DFT results

Crystal; Space group; System; Functional; Result; experiment
TiRuCu2; P4/mmm; -; DFT-LDA; E_f -0.27 eV/atom; -
TiHfCu2Ge4 (titanium hafnium copper germanide); P4mm; -; DFT (PBEsol); atomic volume 15.2 Å^3/atom; -
cubic perovskite CaSnO3; -; -; rigid-ion Morse (force field); atomic volume 12.9 Å^3/atom; volume 10.97 Å³/atom (diffraction)
SrNiO3 (strontium nickel oxide); P6_3mc; -; DFT (PBEsol); electron band mass 1.53 m_0; -
TlIn4I2Br3; Imm2; -; GAM; atomic volume 44.0 Å^3/atom; -
LaAgTe; P4/nmm; -; hybrid DFT (HSE06); calculated band gap 0.00 eV; -
BeZn4SSe4; R3m; constrained to the BeCd4SSe4 lattice; LDA+U; calculated minimum direct band gap 0.903 eV; -
RbLi2YCl6 (rubidium lithium yttrium chloride); R-3; under an applied pressure of 2 GPa; r2SCAN+D3(BJ)-ATM; ε(0) 6.5; -